| compound | space group | system | functional | remark | result | observed |
|---|---|---|---|---|---|---|
| In5GaSe6 | - | sheet, +0.75% biaxial strain in its plane | GLLB-SC | - | effective mass of electrons 0.20 m_e | - |
| Ti2InLiO6 | R3 | - | DFT (PBEsol) | - | effective mass of electrons 2.59 m_e | - |
| Al2GaInO6 | R3 | - | MACE-MPA-0 (machine-learned potential) | without LO-TO splitting | highest optical phonon frequency at Γ 670 1/cm | - |
| Ta4RuAl11 | C222 | - | MACE-MPA-0 (machine-learned potential) | - | volume per atom 15 Å³ per atom | - |
| SnSiGe2 | R3m | -0.8% axial strain in the [0001] direction | DFT (PBE) | - | mean density of states in a window of roughly ±0.2 eV centred on EF 0.053 states/eV per atom | - |
| In3P2As | Cc | -1% axial strain in the [001] direction | DFT (PBEsol) | - | computed min. direct gap 0.197 eV | - |
| VSi4C5 | R3m | - | DFT (PBE) | - | density 3.456 g/cm^3; mean distance to the closest neighbouring atom 1.900 Å; unit-cell parameter a 3.099 Å; c-axis lattice parameter 38.71 Å; average distance from the V site to its 4 nearest neighbors 1.967 Å | - |
| cubic BAs | F-43m | - | DFT (PBEsol) | - | computed energy gap 1.1 eV | band gap = 1.82 eV (cubic (zinc blende), single crystal, 300 K, UV-visible absorption) |
| MgNaHI2 | P2/m | - | PBE+D3(BJ) | - | volume per atom 26 Å³ per atom | - |
| Cs2LaTa2O8 | P4/mmm | +1.6% uniaxial strain along [100], other dimensions held | MACE-MPA-0 (machine-learned potential) | - | E_strain 2.319 meV per atom; σ (uniaxial, tension positive) 2.540 GPa | - |
| zinc-blende SnGe | - | - | DFT (PBEsol) | - | E_form 0.0 eV atom⁻¹ | - |
| wurtzite ZnO | P63mc | - | MACE-MPA-0 (machine-learned potential) | - | elastic stiffness c44 35.12 GPa | C44 = 42.5 GPa (at room temperature, on a single crystal) |
| GeOHCl | Pmm2 | - | DFT (PBE) | - | density 3.229 g/cm^3; mean distance to the closest neighbouring atom 1.757 Å; unit-cell parameter a 3.303 Å; length of lattice vector b 3.590 Å; c-axis lattice parameter 5.425 Å; average distance from the Ge site to its 6 nearest neighbors 2.519 Å | - |
| Co4YGe6 | I-42m | - | DFT (PBE) | - | largest atomic spin magnetic moment 0.000 μ_B | - |
| TaAs | I41md | - | DFT (r2SCAN) | - | K0 187 GPa | - |
| GaInNAs | Cm | - | MACE-MPA-0+D3(BJ) (machine-learned potential) | - | Hill shear modulus 18.97 GPa; VRH Young's modulus 51.59 GPa; Poisson's ratio (Hill) 0.359; longitudinal acoustic velocity (polycrystalline average) 3.902 km s⁻¹; transverse elastic wave velocity in the polycrystal 1.827 km s⁻¹; elastic-constant Debye temperature TD 225.7 K | - |
| B2 TiNi | - | - | DFT (PBEsol) | - | K0 174 GPa | bulk modulus = 140 GPa (B2) |
| PbTe3S | Cm | - | optB88-vdW | doubtful: it includes the strain energy of another functional's geometry | E_form -0.1 eV atom⁻¹ | - |
| HfCaO2S | P4/mmm | P = 3 GPa | DFT (PBEsol) | - | computed energy gap 2.1 eV | - |
| TaVO5 | Pmm2 | - | GLLB-SC | - | harmonic mean of the directional hole effective masses 3.024 m_e | - |
| LaFeAl2O6 | I-42m | - | DFT (PBEsol) | not the ground state | E_form -2.6 eV atom⁻¹ | - |
| cupric sulfide (CuS) | P42/mmc | - | MACE-MPA-0 (machine-learned potential) | - | K0 71 GPa | - |
| hexagonal boron nitride | - | - | r²SCAN+rVV10 | - | volume per atom 9 Å³ per atom | volume = 9.04 Å³/atom (diffraction) |
| WNbCsO6 | Imma | (100) biaxial strain, ε = +3% | DFT (PBEsol) | - | effective mass of electrons 0.84 m_e | - |
| Ga4YN5 | R-3m | - | PET-OMat-S (machine-learned potential) | - | volume per atom 11 Å³ per atom | - |
| lanthanum orthoniobate (LaNbO4) | Cmmm | in the YNbO4 lattice | DFT (r2SCAN) | - | harmonic mean of the directional hole effective masses 1.183 m_e | - |
| mercury(I) tungstate (Hg2WO4) | C2/c | - | r²SCAN+rVV10 | - | harmonic mean of the directional hole effective masses 0.594 m_e | - |
| ScBiO2Te | I4mm | on the lattice of ScBiO2Se | PW91 | - | computed energy gap 0.9 eV | - |
| tellurium (Te) | Pm-3m | (001) biaxial strain, ε = -2.4% | DFT (PBE) | doubtful | total DOS at the Fermi energy 0.555 states/eV per atom; E_strain 15.73 meV per atom | - |
| BiNaO2 | R-3m | - | DFT (PBE) | - | computed min. direct gap 1.560 eV | - |
| IrRuSi4 | P4/mmm | - | AM05 | - | mean density of states in a window of roughly ±0.2 eV centred on EF 0.592 states/eV per atom | - |
| Mo2GeSi3 | Amm2 | - | PW91 | doubtful | mean density of states in a window of roughly ±0.2 eV centred on EF 0.103 states/eV per atom | - |